tetragonal Al3IrCa [I4mm, no. 107] by PET-OMat-S (machine-learned potential) → second-order elastic constant C44 29.46 GPa, Poisson's ratio (Voigt–Reuss–Hill average) 0.350, polycrystalline longitudinal elastic wave velocity vl 4.639 km s⁻¹, speed of sound (shear waves, polycrystal) 2.229 km s⁻¹, elastic Debye temperature θD 275.5 K
tetragonal Sn2Sc2La2N [I4/mmm, no. 139] by PET-MAD-S 1.6 (machine-learned potential) → second-order elastic constant C44 25.16 GPa, Poisson's ratio (Voigt–Reuss–Hill average) 0.238, polycrystalline longitudinal elastic wave velocity vl 4.246 km s⁻¹, speed of sound (shear waves, polycrystal) 2.489 km s⁻¹, elastic Debye temperature θD 281.9 K
tetragonal ZnBaAsF [P4/nmm, no. 129] by PET-OMAD-S (machine-learned potential) → second-order elastic constant C44 33.42 GPa, Poisson's ratio (Voigt–Reuss–Hill average) 0.266, polycrystalline longitudinal elastic wave velocity vl 3.893 km s⁻¹, speed of sound (shear waves, polycrystal) 2.199 km s⁻¹, elastic Debye temperature θD 264.6 K; vs experiment: Debye temperature 292 K (polycrystal, calorimetric, T^3 term of the low-temperature specific heat)
Ti4C2AsP [P-6m2] by PET-OMAD-S (machine-learned potential) → second-order elastic constant C44 166.4 GPa, Poisson's ratio (Voigt–Reuss–Hill average) 0.247, polycrystalline longitudinal elastic wave velocity vl 7.775 km s⁻¹, speed of sound (shear waves, polycrystal) 4.504 km s⁻¹, elastic Debye temperature θD 640.3 K